formula & space group & system & measured & method & remark & result \\
\hline
body-centered cubic columbium & - & - & volume = 18.07 Å³/atom (diffraction) & PET-MAD-S 1.6 (machine-learned potential) & - & volume 18.2 Å³ per atom \\
ZnPt2In & Pmm2 & - & - & GGA-PBEsol & without LO-TO splitting & highest zone-center phonon 195 cm⁻¹ \\
ZrTiNbN3 & Imm2 & - & - & AM05 & - & calculated band gap 0.00 eV \\
palladium monogermanide (PdGe) & P213 & under 5 GPa & - & HSE12s & - & density of states within about 0.2 eV of the Fermi level 0.246 states/eV per atom \\